Relaxed structures from a DFT study of Cu on Si's site in HfSiO4 (I41/amd)

They can include metastable forms and reference structures, such as a clean host or a free molecule. Learned potentials proposed many of the starting structures, and made any amorphous part.

A periodic cell (CuHf16O64Si15, net moment 3 μB), relaxed in DD-RSH-CAM:
96
Lattice="6.5812 -6.5812 5.9708 6.5812 6.5812 5.9708 -6.5812 -6.5812 5.9708" pbc="T T T"
O -1.201 -1.633 2.651
O 1.202 -1.633 2.652
Si 0 -1.642 3.731
Hf 3.325 1.641 3.749
O 3.291 -2.851 4.148
O 3.304 -0.443 4.149
O 0 -2.856 4.797
O 0 -0.452 4.822
Hf 0.001 -4.94 5.223
Si 3.293 -1.647 5.222
O -4.488 -4.939 5.624
O -2.083 -4.939 5.648
O 2.084 -4.941 5.648
O 4.489 -4.941 5.623
O 2.098 1.641 5.676
O 4.508 1.641 5.65
O 2.09 -1.65 6.297
O 4.497 -1.636 6.296
Si -3.298 -4.94 6.714
Si 3.299 -4.94 6.714
Hf 0.001 -1.655 6.707
Hf 6.582 -1.615 6.696
Si 3.307 1.641 6.734
Hf 6.582 4.896 6.696
O 6.581 -6.197 6.971
O 6.582 -3.684 6.972
O 0 -6.143 7.126
O 0.001 -3.737 7.126
O 6.583 0.442 7.138
O 6.581 2.84 7.138
O -3.307 -6.142 7.793
O 3.308 -6.141 7.794
O -3.307 -3.739 7.794
O 3.308 -3.738 7.793
O 3.311 0.435 7.804
O 3.311 2.848 7.803
Hf -3.294 -8.226 8.208
Hf 3.295 -8.226 8.208
Si 0 -4.94 8.198
Cu 6.582 -4.939 8.208
Hf 3.295 -1.653 8.208
Si 6.582 1.641 8.217
O -1.206 -8.211 8.612
O 1.208 -8.211 8.613
O -1.206 -1.669 8.613
O 1.207 -1.668 8.613
O 5.38 -1.666 8.623
O 7.783 -1.666 8.622
O -1.198 -4.939 9.278
O 1.199 -4.94 9.278
O 5.379 1.641 9.29
O 7.785 1.642 9.29
O 5.325 -4.941 9.445
O 7.838 -4.94 9.444
Si 0 -8.215 9.682
Hf 3.255 -4.94 9.719
Si 0 -1.664 9.683
Si 6.582 -1.657 9.701
Hf 3.297 1.641 9.71
Hf 9.867 1.641 9.71
O 3.293 -9.431 10.118
O 3.28 -7.023 10.121
O 3.278 -2.855 10.12
O 9.884 -2.856 10.121
O 3.292 -0.448 10.119
O 9.871 -0.448 10.118
O 0 -9.423 10.739
O 0.001 -0.455 10.74
O 0 -7.013 10.766
O 0.001 -2.866 10.766
O 6.582 -2.847 10.792
O 6.582 -0.443 10.768
Hf 0 -11.519 11.153
Si 3.289 -8.228 11.193
Hf 0 -4.94 11.193
Hf 6.583 -4.94 11.234
Si 3.289 -1.651 11.193
Si 9.875 -1.651 11.193
O 2.074 -4.939 11.621
O 4.485 -4.939 11.646
O 2.084 -8.219 12.265
O 4.492 -8.232 12.269
O 2.085 -1.662 12.267
O 11.079 -1.661 12.266
O 4.493 -1.649 12.268
O 8.671 -1.647 12.269
Si 3.276 -4.94 12.704
Hf 6.582 -1.643 12.677
O 6.582 -6.149 13.113
O 6.582 -3.73 13.113
O 3.272 -6.147 13.774
O 3.272 -3.733 13.774
Hf 3.287 -8.235 14.179
Si 6.582 -4.939 14.179
O 5.372 -4.94 15.244
O 7.791 -4.939 15.244

A periodic cell (CuHf16O64Si15, charge -1, net moment 2 μB), relaxed in DD-RSH-CAM with forces of up to 0.16 eV/Å left:
96
Lattice="6.5812 -6.5812 5.9708 6.5812 6.5812 5.9708 -6.5812 -6.5812 5.9708" pbc="T T T"
O -1.204 -1.616 2.655
O 1.206 -1.617 2.657
Si 0 -1.638 3.729
Hf 3.26 1.645 3.767
O 3.288 -2.846 4.15
O 3.301 -0.441 4.155
O 0 -2.859 4.79
O 0 -0.465 4.837
Hf -0.001 -4.936 5.224
Si 3.292 -1.644 5.225
O -4.47 -4.936 5.612
O 4.472 -4.937 5.612
O -2.077 -4.937 5.66
O 2.079 -4.937 5.659
O 2.104 1.645 5.721
O 4.51 1.645 5.656
O 2.091 -1.649 6.3
O 4.496 -1.636 6.295
Si -3.298 -4.936 6.721
Si 3.299 -4.936 6.721
Hf 0 -1.651 6.703
Hf 6.583 -1.675 6.68
Hf 6.583 4.964 6.681
Si 3.321 1.645 6.751
O 6.585 -6.179 6.938
O 6.584 -3.695 6.941
O 0.001 -6.138 7.126
O 0.001 -3.735 7.126
O 6.581 0.436 7.143
O 6.581 2.853 7.142
O -3.32 -6.142 7.793
O 3.32 -6.141 7.794
O -3.319 -3.731 7.794
O 3.32 -3.732 7.794
O 3.328 0.435 7.818
O 3.328 2.855 7.817
Hf -3.301 -8.217 8.209
Hf 3.301 -8.217 8.212
Si 0 -4.936 8.21
Cu 6.577 -4.939 8.21
Hf 3.301 -1.656 8.211
Si 6.582 1.645 8.21
O -1.21 -8.19 8.602
O 1.211 -8.19 8.602
O -1.21 -1.684 8.602
O 1.211 -1.684 8.601
O 5.377 -1.675 8.627
O 7.787 -1.675 8.627
O -1.209 -4.936 9.278
O 1.208 -4.936 9.278
O 5.38 1.645 9.293
O 7.783 1.645 9.294
O 5.338 -4.934 9.482
O 7.822 -4.935 9.479
Si 0 -8.197 9.668
Hf 3.319 -4.936 9.743
Si 0.001 -1.677 9.668
Si 6.582 -1.654 9.7
Hf 3.297 1.645 9.717
Hf 9.866 1.645 9.714
O 3.295 -9.427 10.12
O 3.281 -7.022 10.126
O 3.281 -2.851 10.125
O 9.882 -2.85 10.126
O 3.295 -0.445 10.12
O 9.869 -0.446 10.12
O -0.001 -9.413 10.698
O 0 -0.46 10.697
O 0 -7.008 10.763
O 0 -2.865 10.763
O 6.582 -2.826 10.808
O 6.582 -0.433 10.761
Hf 0.002 -11.518 11.181
Si 3.29 -8.226 11.195
Hf 0.001 -4.937 11.196
Hf 6.58 -4.936 11.21
Si 3.29 -1.647 11.195
Si 9.873 -1.647 11.196
O 2.071 -4.936 11.628
O 4.477 -4.936 11.695
O 2.086 -8.217 12.264
O 4.491 -8.231 12.27
O 2.087 -1.656 12.265
O 11.077 -1.655 12.265
O 4.491 -1.642 12.27
O 8.673 -1.642 12.271
Si 3.26 -4.937 12.723
Hf 6.581 -1.64 12.676
O 6.582 -6.154 13.124
O 6.582 -3.719 13.124
O 3.253 -6.148 13.789
O 3.253 -3.725 13.789
Hf 3.28 -8.237 14.178
Si 6.582 -4.936 14.181
O 5.364 -4.937 15.238
O 7.8 -4.936 15.237

A periodic cell (CuHf16O64Si15, charge -2, net moment 1 μB), relaxed in DD-RSH-CAM with forces of up to 0.12 eV/Å left:
96
Lattice="6.5812 -6.5812 5.9708 6.5812 6.5812 5.9708 -6.5812 -6.5812 5.9708" pbc="T T T"
O -1.197 -1.606 2.647
O 1.222 -1.631 2.677
Si 0.001 -1.634 3.724
Hf 3.24 1.631 3.795
O 3.326 -0.457 4.149
O 3.298 -2.859 4.165
O -0.006 -2.859 4.786
O -0.043 -0.475 4.845
Hf 0.001 -4.937 5.225
Si 3.289 -1.647 5.224
O 4.462 -4.979 5.605
O -4.464 -4.896 5.608
O -2.078 -4.93 5.664
O 2.077 -4.943 5.664
O 4.517 1.642 5.671
O 2.108 1.665 5.766
O 2.078 -1.639 6.284
O 4.479 -1.611 6.301
Si -3.303 -4.939 6.726
Si 3.303 -4.936 6.725
Hf 6.567 -1.697 6.654
Hf -0.007 -1.647 6.703
Hf 6.594 4.996 6.658
Si 3.335 1.651 6.769
O 6.71 -6.22 6.885
O 6.439 -3.646 6.878
O 0.002 -6.137 7.121
O -0.002 -3.737 7.121
O 6.578 0.438 7.147
O 6.586 2.853 7.147
O -3.302 -6.159 7.772
O 3.331 -6.134 7.803
O -3.335 -3.741 7.803
O 3.306 -3.715 7.772
O 3.334 0.44 7.833
O 3.352 2.865 7.83
Hf -3.299 -8.218 8.211
Hf 3.313 -8.205 8.209
Si 0.002 -4.937 8.211
Cu 6.604 -4.914 8.21
Hf 3.299 -1.656 8.209
Si 6.581 1.646 8.21
O -1.204 -8.184 8.587
O 1.22 -8.167 8.591
O -1.22 -1.706 8.591
O 1.205 -1.689 8.589
O 5.359 -1.658 8.648
O 7.777 -1.69 8.616
O -1.206 -4.94 9.273
O 1.209 -4.932 9.274
O 5.381 1.647 9.3
O 7.781 1.643 9.3
O 7.872 -5.08 9.542
O 5.298 -4.809 9.535
Si 0.007 -8.183 9.652
Si -0.007 -1.689 9.653
Si 6.58 -1.658 9.694
Hf 9.871 1.637 9.719
Hf 3.29 1.652 9.719
Hf 3.351 -4.923 9.761
O 3.303 -9.418 10.116
O 3.289 -7.021 10.131
O 9.876 -2.854 10.131
O 3.259 -2.835 10.119
O 9.858 -0.455 10.115
O 3.283 -0.434 10.136
O 0.021 -9.41 10.654
O -0.003 -7.001 10.749
O -0.02 -0.462 10.655
O 0.003 -2.871 10.75
O 6.622 -2.82 10.812
O 6.587 -0.434 10.756
Hf -0.003 -11.519 11.207
Si 3.288 -8.224 11.196
Hf 0.002 -4.934 11.195
Hf 6.581 -4.938 11.184
Si 3.292 -1.645 11.196
Si 9.875 -1.649 11.195
O 2.066 -4.934 11.641
O 4.475 -4.957 11.735
O 2.083 -8.224 12.26
O 4.481 -8.241 12.276
O 2.101 -1.678 12.272
O 4.503 -1.654 12.256
O 8.68 -1.634 12.275
O 11.079 -1.648 12.26
Si 3.248 -4.944 12.738
Hf 6.59 -1.647 12.672
O 6.58 -6.158 13.128
O 6.582 -3.715 13.128
O 3.231 -6.157 13.8
O 3.248 -3.733 13.803
Hf 3.269 -8.249 14.182
Si 6.581 -4.937 14.181
O 5.36 -4.938 15.233
O 7.803 -4.935 15.234

A periodic cell (CuHf16O64Si15, charge -3), relaxed in DD-RSH-CAM with forces of up to 0.28 eV/Å left:
96
Lattice="6.5812 -6.5812 5.9708 6.5812 6.5812 5.9708 -6.5812 -6.5812 5.9708" pbc="T T T"
O -1.216 -1.63 2.668
O 1.216 -1.628 2.668
Si 0 -1.633 3.717
Hf 3.234 1.643 3.811
O 3.293 -2.851 4.16
O 3.32 -0.455 4.154
O 0 -2.861 4.781
O -0.001 -0.481 4.842
Hf 0 -4.938 5.224
Si 3.291 -1.646 5.225
O -4.462 -4.938 5.612
O 4.46 -4.937 5.61
O -2.079 -4.937 5.668
O 2.078 -4.937 5.668
O 4.527 1.645 5.685
O 2.115 1.649 5.808
O 2.087 -1.644 6.29
O 4.483 -1.619 6.296
Hf 6.581 -1.697 6.635
Hf 6.581 5.004 6.644
Si -3.306 -4.937 6.734
Si 3.305 -4.937 6.733
Hf 0 -1.644 6.691
O 6.577 -3.595 6.832
Si 3.348 1.646 6.786
O 6.576 -6.261 6.853
O 0 -6.135 7.115
O 0 -3.739 7.116
O 6.582 0.443 7.148
O 6.582 2.852 7.15
O -3.303 -6.154 7.782
O 3.305 -6.153 7.782
O -3.309 -3.722 7.784
O 3.309 -3.722 7.783
O 3.357 0.431 7.846
O 3.359 2.858 7.847
Hf -3.311 -8.206 8.21
Hf 3.312 -8.206 8.21
Si 0.001 -4.938 8.21
Cu 6.592 -4.884 8.214
Hf 3.313 -1.667 8.21
Si 6.582 1.647 8.21
O -1.213 -8.159 8.572
O 1.214 -8.158 8.572
O -1.213 -1.711 8.576
O 1.214 -1.711 8.575
O 5.365 -1.661 8.637
O 7.797 -1.661 8.636
O -1.203 -4.936 9.271
O 1.205 -4.937 9.271
O 5.384 1.644 9.304
O 7.779 1.644 9.304
Si 0 -8.169 9.632
O 5.248 -4.958 9.578
O 7.917 -4.963 9.582
Si 0.001 -1.701 9.636
Si 6.581 -1.664 9.685
Hf 3.287 1.644 9.73
Hf 9.875 1.644 9.729
Hf 3.351 -4.938 9.781
O 3.288 -9.432 10.131
O 3.264 -7.036 10.124
O 3.267 -2.839 10.124
O 9.896 -2.839 10.124
O 3.288 -0.443 10.13
O 9.875 -0.443 10.13
O 0.001 -9.402 10.609
O 0.001 -0.47 10.619
O 0 -6.991 10.734
O 0 -2.88 10.736
O 6.582 -2.821 10.805
O 6.582 -0.437 10.752
Hf 6.581 -4.943 11.133
Si 3.291 -8.228 11.195
Hf 0.001 -4.933 11.195
Si 3.29 -1.647 11.195
Si 9.873 -1.647 11.195
Hf -0.001 -11.518 11.259
O 2.056 -4.937 11.656
O 4.467 -4.935 11.777
O 2.098 -8.2 12.266
O 4.494 -8.226 12.261
O 2.098 -1.67 12.267
O 4.495 -1.65 12.259
O 11.065 -1.671 12.266
O 8.668 -1.65 12.26
Hf 6.581 -1.651 12.659
Si 3.235 -4.936 12.757
O 6.582 -6.165 13.133
O 6.581 -3.708 13.135
O 3.225 -6.15 13.816
O 3.224 -3.723 13.817
Hf 3.269 -8.249 14.18
Si 6.582 -4.936 14.181
O 5.353 -4.938 15.228
O 7.81 -4.938 15.228

A periodic cell (CuHf16O64Si15, net moment 1 μB), relaxed in DD-RSH-CAM with forces of up to 0.13 eV/Å left:
96
Lattice="6.5812 -6.5812 5.9708 6.5812 6.5812 5.9708 -6.5812 -6.5812 5.9708" pbc="T T T"
O -1.201 -1.617 2.645
O 1.202 -1.608 2.647
Si 0 -1.648 3.724
Hf 3.283 1.647 3.778
O 3.288 -2.849 4.147
O 3.314 -0.441 4.156
O 0 -2.867 4.786
O -0.003 -0.469 4.826
Hf 0 -4.948 5.231
Si 3.302 -1.648 5.221
O -2.106 -4.939 5.649
O 4.516 -4.896 5.64
O -4.525 -4.893 5.652
O 2.101 -4.941 5.651
O 2.112 1.649 5.723
O 4.522 1.647 5.656
O 4.515 -1.653 6.292
O 2.103 -1.65 6.296
Si -3.314 -4.932 6.725
Si 3.312 -4.932 6.723
Hf 0 -1.658 6.685
Hf 6.58 -1.531 6.683
Hf 6.579 4.913 6.66
Si 3.33 1.646 6.75
O 6.563 -6.214 6.879
O 6.558 -3.72 7.047
O -0.001 -6.146 7.122
O 0.001 -3.746 7.112
O 6.583 0.466 7.141
O 6.582 2.858 7.138
O -3.33 -6.14 7.793
O 3.333 -6.137 7.794
O -3.331 -3.731 7.801
O 3.336 -3.73 7.797
O 3.342 0.435 7.816
O 3.336 2.853 7.821
Hf -3.293 -8.217 8.21
Hf 3.294 -8.216 8.211
Si 0.003 -4.944 8.199
Hf 3.294 -1.652 8.211
Si 6.581 1.67 8.221
Cu 6.601 -5.163 8.252
O -1.206 -8.217 8.618
O 1.208 -8.215 8.618
O -1.211 -1.7 8.585
O 1.21 -1.699 8.583
O 5.382 -1.656 8.611
O 7.775 -1.67 8.604
O -1.2 -4.936 9.273
O 1.209 -4.937 9.271
O 5.381 1.648 9.296
O 7.783 1.65 9.294
O 5.347 -4.933 9.487
O 7.833 -4.936 9.5
Si 0 -1.697 9.642
Si 0.001 -8.23 9.687
Hf 3.314 -4.935 9.739
Si 6.581 -1.659 9.696
Hf 3.303 1.651 9.71
Hf 9.859 1.651 9.707
O 3.29 -9.43 10.119
O 3.274 -7.022 10.125
O 3.286 -2.843 10.119
O 9.877 -2.843 10.122
O 3.276 -0.435 10.127
O 9.878 -0.437 10.122
O 0.002 -0.473 10.66
O 0.002 -9.43 10.754
O 0 -7.012 10.765
O 0.001 -2.871 10.751
O 6.582 -2.829 10.803
O 6.585 -0.436 10.756
Hf -0.005 -11.582 11.091
Si 3.28 -8.228 11.192
Hf 0.005 -4.921 11.169
Hf 6.584 -4.931 11.224
Si 3.289 -1.643 11.195
Si 9.871 -1.642 11.195
O 2.064 -4.934 11.625
O 4.473 -4.933 11.684
O 2.067 -8.232 12.261
O 4.478 -8.234 12.269
O 2.081 -1.661 12.261
O 11.081 -1.658 12.258
O 4.49 -1.638 12.273
O 8.674 -1.638 12.276
Si 3.257 -4.935 12.716
Hf 6.582 -1.646 12.678
O 6.582 -6.163 13.111
O 6.582 -3.725 13.118
O 3.245 -6.147 13.783
O 3.253 -3.729 13.788
Hf 3.287 -8.234 14.181
Si 6.583 -4.947 14.16
O 5.369 -4.952 15.226
O 7.796 -4.951 15.227

A periodic cell (CuHf16O64Si15, charge +1, net moment 4 μB), relaxed in HSE06 with forces of up to 0.15 eV/Å left:
96
Lattice="6.5812 -6.5812 5.9708 6.5812 6.5812 5.9708 -6.5812 -6.5812 5.9708" pbc="T T T"
O -1.201 -1.598 2.628
O 1.206 -1.616 2.644
Si -0.003 -1.625 3.724
Hf 3.344 1.637 3.779
O 3.295 -2.865 4.15
O 3.296 -0.438 4.155
O -0.005 -2.847 4.793
O -0.04 -0.419 4.812
Hf 0.002 -4.935 5.225
Si 3.284 -1.653 5.224
O 4.517 -4.969 5.636
O -4.534 -4.967 5.658
O -2.097 -4.924 5.652
O 2.088 -4.941 5.659
O 2.105 1.649 5.729
O 4.527 1.635 5.66
O 2.072 -1.645 6.298
O 4.5 -1.643 6.293
Si -3.31 -4.945 6.73
Si 3.312 -4.938 6.725
Hf -0.009 -1.661 6.71
Hf 6.572 -1.588 6.674
Hf 6.58 4.848 6.682
Si 3.333 1.644 6.76
O 6.516 -3.681 6.903
O 6.624 -6.152 6.979
O -0.009 -6.141 7.114
O -0.002 -3.727 7.117
O 6.584 0.44 7.144
O 6.576 2.842 7.146
O -3.305 -6.153 7.808
O 3.341 -6.136 7.824
O -3.342 -3.739 7.813
O 3.321 -3.73 7.806
O 3.332 0.431 7.826
O 3.353 2.862 7.822
Hf -3.292 -8.229 8.211
Hf 3.291 -8.227 8.21
Si -0.008 -4.935 8.19
Cu 6.725 -4.803 8.208
Hf 3.289 -1.648 8.21
Si 6.583 1.636 8.231
O -1.213 -8.188 8.595
O 1.217 -8.17 8.598
O -1.218 -1.678 8.611
O 1.21 -1.678 8.61
O 5.364 -1.668 8.614
O 7.777 -1.703 8.607
O -1.203 -4.933 9.279
O 1.199 -4.94 9.275
O 5.377 1.637 9.308
O 7.792 1.646 9.302
O 5.363 -4.887 9.443
O 7.843 -4.995 9.519
Si 0.001 -8.188 9.661
Hf 3.204 -4.937 9.739
Si -0.003 -1.665 9.68
Si 6.572 -1.665 9.691
Hf 3.308 1.639 9.72
Hf 9.859 1.636 9.708
O 3.278 -9.435 10.119
O 3.3 -7.009 10.127
O 3.284 -2.869 10.125
O 9.883 -2.87 10.131
O 3.284 -0.441 10.123
O 9.857 -0.444 10.112
O 0.007 -9.414 10.694
O -0.004 -0.45 10.734
O -0.006 -6.99 10.759
O 0 -2.877 10.769
O 6.548 -2.884 10.769
O 6.592 -0.448 10.766
Hf -0.007 -11.495 11.086
Si 3.287 -8.228 11.197
Hf -0.003 -4.94 11.195
Si 3.285 -1.65 11.196
Si 9.872 -1.649 11.194
Hf 6.612 -4.943 11.303
O 2.059 -4.938 11.623
O 4.487 -4.945 11.651
O 2.066 -8.219 12.261
O 4.491 -8.243 12.28
O 4.494 -1.651 12.27
O 8.664 -1.653 12.273
O 2.067 -1.648 12.267
O 11.092 -1.633 12.263
Si 3.274 -4.941 12.71
Hf 6.575 -1.629 12.67
O 6.588 -6.157 13.126
O 6.591 -3.711 13.121
O 3.26 -6.156 13.779
O 3.262 -3.727 13.779
Hf 3.281 -8.237 14.183
Si 6.588 -4.932 14.178
O 5.363 -4.932 15.231
O 7.808 -4.927 15.238

A periodic cell (CuHf16O64Si15, net moment 3 μB), relaxed in HSE06 with forces of up to 0.23 eV/Å left:
96
Lattice="6.5812 -6.5812 5.9708 6.5812 6.5812 5.9708 -6.5812 -6.5812 5.9708" pbc="T T T"
O -1.206 -1.613 2.641
O 1.206 -1.608 2.641
Si 0 -1.637 3.725
Hf 3.28 1.651 3.772
O 3.286 -2.855 4.146
O 3.31 -0.433 4.152
O 0.001 -2.868 4.786
O 0 -0.454 4.83
Hf 0 -4.944 5.227
Si 3.298 -1.646 5.222
O -4.523 -4.899 5.637
O -2.094 -4.942 5.65
O 4.52 -4.898 5.633
O 2.093 -4.943 5.651
O 2.101 1.644 5.717
O 4.529 1.646 5.652
O 4.518 -1.657 6.295
O 2.092 -1.648 6.3
Si -3.313 -4.932 6.724
Si 3.314 -4.932 6.723
Hf 0.001 -1.656 6.692
Hf 6.581 -1.565 6.692
Si 3.329 1.645 6.746
Hf 6.581 4.891 6.669
O 6.573 -6.2 6.883
O 6.573 -3.739 7
O 0 -6.153 7.12
O 0 -3.738 7.109
O 6.582 0.443 7.142
O 6.582 2.852 7.141
O -3.336 -6.145 7.798
O 3.338 -6.145 7.797
O -3.325 -3.724 7.801
O 3.328 -3.724 7.801
O 3.342 0.426 7.813
O 3.337 2.861 7.817
Hf -3.295 -8.22 8.209
Hf 3.296 -8.22 8.209
Cu 6.587 -5.106 8.227
Si 0.002 -4.941 8.199
Hf 3.291 -1.651 8.212
Si 6.582 1.653 8.224
O -1.215 -8.213 8.615
O 1.216 -8.213 8.615
O -1.217 -1.699 8.592
O 1.218 -1.7 8.591
O 5.378 -1.675 8.608
O 7.784 -1.68 8.606
O -1.21 -4.939 9.274
O 1.214 -4.939 9.273
O 5.372 1.643 9.299
O 7.792 1.644 9.298
O 5.339 -4.913 9.498
O 7.829 -4.914 9.499
Si 0 -8.224 9.684
Hf 3.307 -4.93 9.741
Si 0.001 -1.692 9.653
Si 6.582 -1.667 9.698
Hf 3.302 1.65 9.705
Hf 9.861 1.65 9.704
O 3.293 -9.436 10.117
O 3.274 -7.015 10.122
O 9.879 -2.85 10.121
O 3.285 -2.85 10.12
O 3.28 -0.428 10.124
O 9.88 -0.428 10.123
O 0.001 -9.435 10.749
O 0.003 -0.46 10.677
O 0 -7.008 10.769
O 0.001 -2.88 10.759
O 6.582 -2.839 10.811
O 6.583 -0.431 10.756
Hf 0 -11.559 11.088
Si 3.284 -8.227 11.193
Hf 0.002 -4.936 11.173
Hf 6.582 -4.932 11.226
Si 3.289 -1.642 11.196
Si 9.874 -1.642 11.196
O 2.055 -4.936 11.622
O 4.482 -4.937 11.686
O 2.064 -8.237 12.265
O 4.49 -8.231 12.271
O 2.071 -1.657 12.263
O 11.092 -1.657 12.262
O 4.496 -1.634 12.277
O 8.667 -1.635 12.278
Si 3.254 -4.936 12.716
Hf 6.582 -1.649 12.677
O 6.582 -6.172 13.114
O 6.582 -3.717 13.118
O 3.241 -6.156 13.783
O 3.247 -3.72 13.787
Hf 3.292 -8.233 14.183
Si 6.582 -4.946 14.162
O 5.358 -4.944 15.225
O 7.807 -4.944 15.226

A periodic cell (CuHf16O64Si15, charge +1), relaxed in DD-RSH-CAM with forces of up to 0.20 eV/Å left:
96
Lattice="6.5812 -6.5812 5.9708 6.5812 6.5812 5.9708 -6.5812 -6.5812 5.9708" pbc="T T T"
O 1.227 -1.627 2.648
O -1.185 -1.531 2.628
Si 0.017 -1.606 3.704
Hf 3.365 1.647 3.76
O 3.303 -2.84 4.155
O 3.299 -0.42 4.154
O -0.006 -0.347 4.733
O -0.003 -2.799 4.796
Hf 0.006 -4.935 5.214
Si 3.298 -1.633 5.221
O -4.476 -4.859 5.62
O -2.08 -4.927 5.659
O 2.107 -4.94 5.66
O 4.536 -4.904 5.681
O 4.506 1.649 5.653
O 2.1 1.656 5.697
O 2.087 -1.618 6.283
O 4.503 -1.639 6.301
Hf 6.61 4.915 6.622
Si -3.302 -4.931 6.725
Si 3.313 -4.917 6.734
Hf 0.001 -1.659 6.695
Hf 6.585 -1.568 6.684
Si 3.311 1.655 6.748
O 6.773 -6.27 6.808
O 0 -6.139 7.122
O -0.002 -3.74 7.102
O 6.478 -3.725 7.077
O 6.575 2.846 7.144
O 6.579 0.454 7.153
O -3.296 -6.14 7.793
O 3.372 -6.109 7.828
O -3.331 -3.74 7.819
O 3.297 -3.72 7.817
O 3.324 0.448 7.812
O 3.327 2.863 7.813
Hf -3.288 -8.226 8.206
Hf 3.307 -8.217 8.204
Cu 6.235 -5.358 8.179
Si -0.025 -4.934 8.182
Hf 3.296 -1.628 8.206
Si 6.587 1.66 8.229
O -1.194 -8.208 8.623
O 1.217 -8.194 8.628
O -1.213 -1.736 8.569
O 1.212 -1.725 8.571
O 5.378 -1.66 8.626
O 7.776 -1.688 8.6
O -1.21 -4.933 9.271
O 1.163 -4.935 9.274
O 5.388 1.657 9.308
O 7.787 1.657 9.308
O 7.789 -5.011 9.401
O 5.261 -4.767 9.555
Si -0.001 -1.717 9.626
Si 0.008 -8.226 9.7
Si 6.587 -1.661 9.694
Hf 3.311 1.664 9.719
Hf 9.873 1.651 9.725
Hf 3.13 -4.908 9.769
O 3.321 -9.395 10.102
O 3.286 -6.982 10.133
O 3.299 -2.851 10.125
O 9.852 -2.86 10.128
O 3.289 -0.436 10.124
O 9.884 -0.446 10.121
O -0.008 -0.483 10.615
O 0.007 -2.892 10.74
O 0.01 -9.422 10.772
O 0 -7.003 10.772
O 6.611 -2.878 10.763
O 6.598 -0.454 10.771
Hf 0.039 -11.598 11.13
Si 3.294 -8.204 11.189
Hf -0.024 -4.934 11.222
Si 3.316 -1.643 11.195
Si 9.873 -1.646 11.197
Hf 6.595 -4.902 11.345
O 2.056 -4.926 11.643
O 4.483 -4.957 11.714
O 2.083 -8.225 12.261
O 4.495 -8.203 12.262
O 2.116 -1.697 12.258
O 11.085 -1.66 12.255
O 4.523 -1.648 12.265
O 8.676 -1.631 12.282
Si 3.262 -4.941 12.738
Hf 6.593 -1.621 12.698
O 6.593 -6.153 13.134
O 6.595 -3.722 13.147
O 3.233 -6.149 13.799
O 3.266 -3.735 13.802
Hf 3.285 -8.226 14.179
Si 6.585 -4.945 14.205
O 7.807 -4.941 15.247
O 5.37 -4.947 15.252
